Calculated properties

crystal; space group; experiment; functional; remark; theoretical energy gap [eV]
WTeSe; P-3m1, no. 164; -; HSE06 hybrid DFT; -; 1.14
CaThGe3; Pmma, no. 51; -; r2SCAN meta-GGA; -; 0.00
Na2CdO2; I4/mmm, no. 139; -; HSE06 hybrid DFT; -; 2.72
Sc2HfTe5; C2/m; -; r2SCAN+rVV10; -; 0.10
LiDyO2; Pnma; -; r2SCAN meta-GGA; 4f levels left out; 5.32
tetragonal AgInSe2; -; band gap 1.2 eV (polycrystal, 295 K, optical transmittance); r2SCAN+rVV10; -; 0.37
Mg2OsH6; P-3m1, no. 164; -; HSE06 hybrid DFT; -; 4.12
Li2CdSiO4; Pmn21, no. 31; -; DFT-LDA; -; 3.01